First-principles data

We ran DFT (LDA) on YHg in Pm-3m (+2% biaxial strain in the (001) plane) and found that its mean atomic volume is 24.1 Å3/atom. Measurements on unstrained YHg (Pm-3m) find a volume of 24.96 Å³/atom (diffraction).

We ran PET-MAD-S 1.6 (machine-learned potential) on wurtzite AlN in P63mc (-1.6% biaxial strain in the (10-10) plane) and found that its mean atomic volume is 10.2 Å3/atom. Experiment gives unstrained AlN (P63mc) a volume of 10.43 Å³/atom (diffraction).

We ran DFT-r2SCAN on rhombohedral HfSi$_7$C$_8$ in R3m and found that its mean atomic volume is 11.0 Å3/atom.

When trigonal SnSi$_{11}$ in P3m1 ((0001) biaxial strain, ε = -0.75%) is calculated with DFT-PBEsol, the mean atomic volume is 20.8 Å3/atom.

When monoclinic ScIn$_4$GaN$_6$ in C2/m ((001) biaxial strain, ε = -1.6%) is calculated with MACE-MPA-0 (machine-learned potential), the mean atomic volume is 12.1 Å3/atom.

We ran MACE-MPA-0 (machine-learned potential) on TaW in Cmm2 and found that its mean atomic volume is 17.1 Å3/atom.

When CuFe2S4 in Fd-3m (at 1.5 GPa) is calculated with SevenNet-0 (machine-learned potential), the mean atomic volume is 15.6 Å3/atom.

When monoclinic ordered W$_{0.875}$Mo$_{0.125}$ in C2/m is calculated with DFT-r2SCAN, the mean atomic volume is 15.7 Å3/atom.

When rhombohedral ordered In$_{0.125}$Al$_{0.875}$P in R3m is calculated with GFN1-xTB (tight binding), the mean atomic volume is 22.1 Å3/atom.

We ran optB88-vdW on Sc4SeTe5 in R-3m and found that its mean atomic volume is 29.2 Å3/atom.

When tetragonal Fe$_2$CoNi in P4/mmm (-0.5% [001] uniaxial strain) is calculated with PET-OMat-S (machine-learned potential), the mean atomic volume is 11.4 Å3/atom.

When tetragonal La$_2$ScAlO$_6$ in P4/mmm is calculated with SevenNet-l3i5 (machine-learned potential), the mean atomic volume is 12.3 Å3/atom.